Li<sub>4</sub>Mn<sub>3</sub>FeAs<sub>4</sub>O<sub>16</sub> in Pm
functional: DFT-PBE
remark: not the ground state
calculated density: 4.024 g/cm³
mean distance to the closest neighbouring atom: 1.838 Å
a-axis lattice constant: 4.963 Å
lattice parameter b: 6.189 Å
lattice constant c: 10.80 Å
β (conventional cell): 90.03 degrees

YGaO3 in I4/mcm
functional: DFT-PBEsol
calculated density: 6.321 g/cm³
mean distance to the closest neighbouring atom: 2.014 Å
a-axis lattice constant: 5.338 Å
lattice constant c: 7.620 Å
avg. distance from Y to its 8 NNs: 2.497 Å

ordered Ti<sub>0.5</sub>Zr<sub>0.5</sub>O<sub>2</sub> in Pc
functional: DFT-PBE
calculated density: 5.023 g/cm³
mean distance to the closest neighbouring atom: 1.921 Å
a-axis lattice constant: 4.995 Å
lattice parameter b: 4.998 Å
lattice constant c: 5.412 Å
β (conventional cell): 96.34 degrees
measured: Ti0.5Zr0.5O2 (orthorhombic, Pbcn): density 5.15 g/cm³ (theoretical density from unit cell)

NiPt3Ge2Si2 in Pm
functional: DFT-PBE
calculated density: 11.41 g/cm³
mean distance to the closest neighbouring atom: 2.411 Å
a-axis lattice constant: 5.631 Å
lattice parameter b: 3.609 Å
lattice constant c: 6.053 Å
β (conventional cell): 90.12 degrees

ZrSiN<sub>2</sub>O in Cm
functional: DFT (LDA)
calculated density: 3.886 g/cm³
mean distance to the closest neighbouring atom: 1.769 Å
a-axis lattice constant: 5.454 Å
lattice parameter b: 9.780 Å
lattice constant c: 5.307 Å
β (conventional cell): 99.53 degrees

Y<sub>4</sub>P<sub>2</sub>SeS<sub>2</sub> in P-42m
functional: DFT-PBE
calculated density: 3.421 g/cm³
mean distance to the closest neighbouring atom: 2.703 Å
a-axis lattice constant: 6.496 Å
lattice constant c: 6.451 Å
avg. distance from Se to its 4 NNs: 2.824 Å
avg. distance from S to its 4 NNs: 2.712 Å

YSc<sub>3</sub>AlN<sub>5</sub> in Cm
functional: DFT-PBEsol
calculated density: 4.678 g/cm³
mean distance to the closest neighbouring atom: 2.146 Å
a-axis lattice constant: 9.960 Å
lattice parameter b: 4.533 Å
lattice constant c: 7.037 Å
β (conventional cell): 134.2 degrees

ordered Rb<sub>0.5</sub>K<sub>0.5</sub>LaMg<sub>2</sub>O<sub>4</sub> in I4/mmm
functional: DFT-PBEsol
calculated density: 4.374 g/cm³
mean distance to the closest neighbouring atom: 2.202 Å
a-axis lattice constant: 5.716 Å
lattice constant c: 14.58 Å
avg. distance from K to its 8 NNs: 2.936 Å
avg. distance from Rb to its 8 NNs: 2.945 Å

B<sub>4</sub>AsPSb<sub>2</sub> in P-42m
functional: DFT-PBEsol
calculated density: 5.415 g/cm³
mean distance to the closest neighbouring atom: 2.078 Å
avg. distance from As to its 4 NNs: 2.110 Å
avg. distance from P to its 4 NNs: 2.015 Å

Mg3Sc in Imm2
functional: DFT-PBEsol
calculated density: 2.138 g/cm³
mean distance to the closest neighbouring atom: 3.108 Å
a-axis lattice constant: 3.108 Å
lattice parameter b: 10.45 Å
lattice constant c: 5.637 Å
avg. distance from Sc to its 12 NNs: 3.190 Å

Sn<sub>4</sub>Ge<sub>10</sub>SiC in Pm
functional: DFT-PBEsol
calculated density: 5.456 g/cm³
mean distance to the closest neighbouring atom: 2.407 Å
a-axis lattice constant: 7.018 Å
lattice parameter b: 4.023 Å
lattice constant c: 13.38 Å
β (conventional cell): 90.43 degrees

ZnSeO<sub>3</sub> in Pnma
functional: DFT-PBEsol
calculated density: 5.662 g/cm³
mean distance to the closest neighbouring atom: 1.806 Å
a-axis lattice constant: 5.891 Å
lattice parameter b: 7.597 Å
lattice constant c: 5.042 Å
avg. distance from Zn to its 6 NNs: 2.141 Å
measured: a = 5.921, b = 7.665, c = 5.038 Å (295 K, powder XRD, on the paper's own axes); ZnSeO3 (orthorhombic): density 4.75 g/cm³ (calculated from X-ray cell)

ordered CdSe<sub>0.5</sub>Te<sub>0.125</sub>S<sub>0.375</sub> in R3m
functional: DFT-PBE
calculated density: 5.140 g/cm³
mean distance to the closest neighbouring atom: 2.627 Å
a-axis lattice constant: 8.695 Å
lattice constant c: 21.30 Å
avg. distance from Te to its 4 NNs: 2.792 Å
avg. distance from S to its 4 NNs: 2.602 Å

CuAgAl<sub>2</sub>Se<sub>4</sub> in I-4
functional: DFT-PBEsol
calculated density: 4.956 g/cm³
mean distance to the closest neighbouring atom: 2.429 Å
a-axis lattice constant: 5.717 Å
lattice constant c: 11.10 Å
avg. distance from Cu to its 4 NNs: 2.411 Å
avg. distance from Ag to its 4 NNs: 2.586 Å

Ca<sub>3</sub>MgF<sub>8</sub> in Pm-3m
functional: DFT-PBE
calculated density: 3.140 g/cm³
mean distance to the closest neighbouring atom: 2.280 Å
a-axis lattice constant: 5.393 Å
avg. distance from Ca to its 8 NNs: 2.364 Å
avg. distance from Mg to its 8 NNs: 2.252 Å

ZrMoSeTe<sub>3</sub> in Pm
functional: rev-vdW-DF2
calculated density: 6.777 g/cm³
mean distance to the closest neighbouring atom: 2.716 Å
a-axis lattice constant: 6.318 Å
lattice parameter b: 3.619 Å
lattice constant c: 13.91 Å
β (conventional cell): 90.11 degrees

Se<sub>2</sub>S in C2
functional: PBE+D3(BJ)
calculated density: 4.409 g/cm³
mean distance to the closest neighbouring atom: 2.272 Å
a-axis lattice constant: 6.897 Å
lattice parameter b: 4.232 Å
lattice constant c: 4.905 Å
β (conventional cell): 91.18 degrees

K<sub>3</sub>MgCd<sub>2</sub>F<sub>9</sub> in P-3m1
functional: DFT-r2SCAN
calculated density: 3.886 g/cm³
mean distance to the closest neighbouring atom: 2.249 Å
a-axis lattice constant: 5.999 Å
lattice constant c: 7.368 Å
avg. distance from Mg to its 6 NNs: 1.971 Å
avg. distance from Cd to its 6 NNs: 2.201 Å

Fe2NiPt5 in I4/mmm
functional: DFT-PBEsol
calculated density: 17.24 g/cm³
mean distance to the closest neighbouring atom: 2.685 Å
a-axis lattice constant: 5.416 Å
lattice constant c: 7.526 Å
avg. distance from Ni to its 12 NNs: 2.692 Å
avg. distance from Pt to its 12 NNs: 2.692 Å

ordered Na<sub>0.5</sub>Li<sub>0.5</sub>H in P4/mmm
functional: DFT-PBEsol
calculated density: 1.195 g/cm³
mean distance to the closest neighbouring atom: 2.225 Å
avg. distance from Li to its 6 NNs: 2.230 Å
avg. distance from Na to its 6 NNs: 2.230 Å

ordered Al<sub>0.5</sub>In<sub>0.5</sub>GaS<sub>3</sub> in R3
functional: DFT (LDA)
calculated density: 4.293 g/cm³
mean distance to the closest neighbouring atom: 2.390 Å
a-axis lattice constant: 6.173 Å
lattice constant c: 16.65 Å
avg. distance from In to its 6 NNs: 2.584 Å
avg. distance from Al to its 6 NNs: 2.394 Å

W2MoSi4Ge2 in C2
functional: DFT-PBEsol
calculated density: 9.631 g/cm³
mean distance to the closest neighbouring atom: 2.568 Å
a-axis lattice constant: 4.637 Å
lattice parameter b: 8.064 Å
lattice constant c: 6.651 Å
β (conventional cell): 90.22 degrees

InGa<sub>2</sub>N<sub>3</sub> in Cmc2<sub>1</sub>
functional: DFT-PBEsol
calculated density: 6.516 g/cm³
mean distance to the closest neighbouring atom: 1.982 Å
a-axis lattice constant: 9.906 Å
lattice parameter b: 5.714 Å
lattice constant c: 5.336 Å
avg. distance from Ga to its 4 NNs: 1.951 Å

GdAl<sub>2</sub>GaO<sub>6</sub> in Cm
functional: DFT-PBEsol
calculated density: 5.403 g/cm³
mean distance to the closest neighbouring atom: 1.843 Å
a-axis lattice constant: 12.53 Å
lattice parameter b: 3.175 Å
lattice constant c: 5.923 Å
β (conventional cell): 100.4 degrees